Computed values

1. Rb$_{2}$PtS$_{2}$ (Immm), biaxially strained by -3% in the (001) plane: PET-OMAD-S (machine-learned potential) mean atomic volume 24.6 Å^3/atom; vs expt.: unstrained Rb2PtS2 (Immm): volume = 26.33 Å³/atom (diffraction)
2. ordered Ge$_{1.5}$Si$_{1.5}$N$_{4}$ (R-3m): PET-OMAD-S (machine-learned potential) modulus of rigidity (Hill average) 207.3 GPa, Young's modulus (Voigt–Reuss–Hill average) 494.5 GPa, elastic modulus C$_{11}$ 585.1 GPa, elastic modulus C$_{12}$ 131.2 GPa, elastic modulus C$_{13}$ 88.76 GPa, elastic modulus C$_{33}$ 625.8 GPa
3. ordered NaAl$_{0.5}$Ga$_{0.5}$SeTe, two-dimensional structure: HSE06+D3(BJ) vacuum work function 3.66 eV
4. Hg2PBr (R3m), -1.5% biaxial strain in the (0001) plane: PBE+D4 DOS near E$_{F}$ (about ±0.2 eV) 0.140 states/eV per atom
5. LaLuO3 (P3m1), +1.6% uniaxial strain along [0001]: HSE06@PBE calculated E$_{gap}$ 5.98 eV; vs expt.: LaLuO3 (Pnma): optical gap = 5.6 eV (at an unstated temperature, on a single crystal)
6. PtCu (Cmmm), keeping the NiCu lattice: DFT-LDA DOS near E$_{F}$ (about ±0.2 eV) 0.331 states/eV per atom, Fermi-surface average of v$_{F}$ 9.087 10⁵ m/s
7. PbSnO$_{2}$Se (I4mm), under an applied pressure of 9 GPa: rev-vdW-DF2 calculated E$_{gap}$ 0.00 eV
8. wurtzite Si$_{0.5}$Ge$_{0.5}$ (P6$_{3}$mc), -1.2% strain applied along the [11-20] axis: DFT-LDA mean atomic volume 20.4 Å^3/atom
9. Nb$_{2}$PtCu (P4/mmm): LDA (VWN) (remark: doubtful) Fermi-surface average of v$_{F}$ 3.059 10⁵ m/s
10. SrPbNi4O6 (Cmmm): DFT (PBE) net spin moment 0.15 μB/atom
11. TaAsCl (R3m), under an applied pressure of 1 GPa: PBE+D3(BJ) DOS near E$_{F}$ (about ±0.2 eV) 0.462 states/eV per atom
12. ZrCuPb (P63/mmc): PET-OMat-S (machine-learned potential) (remark: without LO-TO splitting) top zone-centre optical mode 180 1/cm
13. LiIn$_{5}$Se$_{8}$ (F-43m): PET-OMAD-S (machine-learned potential) elastic modulus C$_{11}$ 57.84 GPa, elastic modulus C$_{12}$ 43.72 GPa, elastic modulus C$_{44}$ -20.30 GPa
14. ordered Sn$_{0.25}$Ge$_{0.75}$Se$_{0.5}$S$_{0.5}$ (Pm), biaxially strained by +3% in the (001) plane: GLLB-SC hole eff. mass (directional harmonic avg.) 0.682 m₀
15. Pb$_{2}$Hg$_{3}$Se$_{5}$ (I-4m2): DFT-LDA mean atomic volume 31.3 Å^3/atom
16. HfMoS$_{4}$, two-dimensional structure: DFT (PBE) vacuum work function 6.18 eV
17. GaAl3O6 (R3), +2% uniaxial strain along [11-20]: DFT (PBEsol) unit cell dimension a 4.835 Å, length of lattice vector c 13.07 Å, ρ$_{calc}$ 4.585 g cm⁻³, average nearest-neighbour interatomic distance 1.875 Å, distance from gallium to the closest atom in its first coordination shell 1.909 Å, maximum first-shell Ga–neighbour separation r$_{max}$ 2.124 Å
18. ordered SnS$_{0.5}$Se$_{0.5}$ (P4/mmm), keeping the Cd$_{2}$SSe lattice: DFT-LDA (remark: without LO-TO splitting) top zone-centre optical mode 180 1/cm
19. NbWTe₄, 2D form: PET-OMAD-S (machine-learned potential) lowest Γ-point phonon frequency excluding acoustic modes (imaginary reported as negative) 69.51 1/cm
20. Ta$_{2}$WCo$_{9}$ (R3m), +1.5% strain applied along the [0001] axis: WC DOS near E$_{F}$ (about ±0.4 eV) 0.969 states/eV per atom
21. Ag2I3 (R-3c), at 4.5 GPa: r2SCAN meta-GGA DOS near E$_{F}$ (about ±0.2 eV) 0.900 states/eV per atom
22. Ga3B2P3Sb2 (R3m), at 8 GPa: PET-OMAD-S (machine-learned potential) mean atomic volume 17.7 Å^3/atom
23. ZrSiC$_{2}$ (P3m1): DFT (PBE) formation enthalpy -0.06 eV/atom
24. wurtzite aluminium nitride (P6$_{3}$mc), biaxially strained by +3.6% in the (0001) plane: HSE06@PBE calculated E$_{g}$^dir 4.767 eV; vs expt.: unstrained AlN (adamantine, P63mc): band gap = 6.2 eV (300 K)